Formula; Space group; Case; Theory; Remark; top zone-centre optical mode [1/cm]; lab value
tetragonal GeO2; -; under an applied pressure of 6 GPa; DFT (PBEsol); without LO-TO splitting; 849; GeO2 (rutile, P42/mnm) at ambient pressure: highest zone-centre phonon = 870 cm⁻¹ (single crystal, nonpolarized backscattering Raman)
CaPdBr6; R-3; -; PET-MAD-S 1.6 (machine-learned potential); without LO-TO splitting; 242; -
Li2InPb; Fm-3m; -; DFT (PBEsol); without LO-TO splitting; 279; -
GeGa2Te4; -; 2D form; DFT (PBEsol); without LO-TO splitting; 195; -